Computed values

With optB88-vdW, we obtain for monoclinic MgCd2Se2Te (Cm, monoclinic) a calculated bandgap of 0.95 eV.
With r2SCAN+rVV10, we obtain for 4H-zinc sulfide (P6_3mc, hexagonal) (uniaxially strained by -2% along [11-20]) a calculated bandgap of 2.64 eV. When unstrained ZnS (4H, P63mc) is measured, the band gap is 3.85 eV.
With DFT-r2SCAN, we obtain for ScTiInAl (I4/mmm) (on the lattice of ZrScInAl) a calculated bandgap of 0.00 eV.
With WC, we obtain for triclinic Pt5Ga (P-1, triclinic) a calculated bandgap of 0.00 eV.
Calculations on monoclinic ordered Sn0.5Ge0.5O (Pc, monoclinic) with DFT (LDA) yield a calculated bandgap of 1.67 eV.
With HSE12s, we obtain for tetragonal Ti6Ga2C (P4/mmm, tetragonal) a calculated bandgap of 0.00 eV.
Calculations on tetragonal Ca3PN3 (P4/mmm, tetragonal) (using the Ca3BN3 cell parameters) with HSEsol yield a calculated bandgap of 0.00 eV.
Calculations on monoclinic SnGe2 (C2/m, monoclinic) with DFT-r2SCAN yield a calculated bandgap of 0.00 eV.
With r2SCAN+D3(BJ)+SOC, we obtain for rhombohedral Li2OsCl6 (R-3, rhombohedral) a calculated bandgap of 0.24 eV.
Calculations on m-hafnium oxide (biaxially strained by +2% in the (010) plane) with DFT (LDA) yield a calculated bandgap of 4.11 eV. In the lab, unstrained HfO2 (monoclinic, P21/c) shows a band gap of 5.7 eV.
Calculations on CdSnSSe (P-6m2) with PBEsol+U yield a calculated bandgap of 0.00 eV.
Calculations on rhombohedral ZnCN2 (zinc cyanamide) (R-3m, rhombohedral) with WC yield a calculated bandgap of 2.05 eV. In the lab, ZnCN2 (I-42d) shows a band gap of 4.32 eV (indirect gap).
With DFT-PBEsol, we obtain for CdHg5Te6 (P3m1) (+0.8% uniaxial strain along [0001]) a calculated bandgap of 0.00 eV.
With DFT-HSE06, we obtain for tetragonal HfTiN2S (I4mm, tetragonal) ((001)-plane biaxial strain: +1%, cell clamped out of plane) a calculated bandgap of 1.70 eV.
With DFT-HSE06, we obtain for In4PAs2Sb (I-42m) a calculated bandgap of 0.46 eV.
With DFT-r2SCAN, we obtain for trigonal AlBN2 (P3m1, trigonal) (at 2.5 GPa) a calculated bandgap of 4.87 eV.
With r2SCANh, we obtain for monoclinic ordered Sn0.25Si0.75 (Cm, monoclinic) a calculated bandgap of 0.96 eV.
Calculations on CuAu-ordered Ga0.5Al0.5N (P-4m2, tetragonal) (at 8 GPa) with DFT (LDA) yield a calculated bandgap of 3.26 eV.
Calculations on orthorhombic NbPtSi (Pnma, orthorhombic) (using the HfPtSi cell parameters) with DFT-r2SCAN yield a calculated bandgap of 0.00 eV.
With DFT-HSE06, we obtain for InAl4BP6 (P3m1) a calculated bandgap of 1.05 eV.
With DFT-PBEsol, we obtain for trigonal ordered Ga0.25Al0.75P0.25As0.75 (P3m1, trigonal) a calculated bandgap of 1.25 eV.
Calculations on monoclinic CdHgZn4Se2Te4 (P2, monoclinic) with DFT-HSE06 yield a calculated bandgap of 0.67 eV.
Calculations on In2Al2P3As (R3m) with DD-RSH-CAM yield a calculated bandgap of 1.67 eV.
Calculations on tetragonal MoAu8 (I4/mmm, tetragonal) with DFT-HSE06 yield a calculated bandgap of 0.00 eV.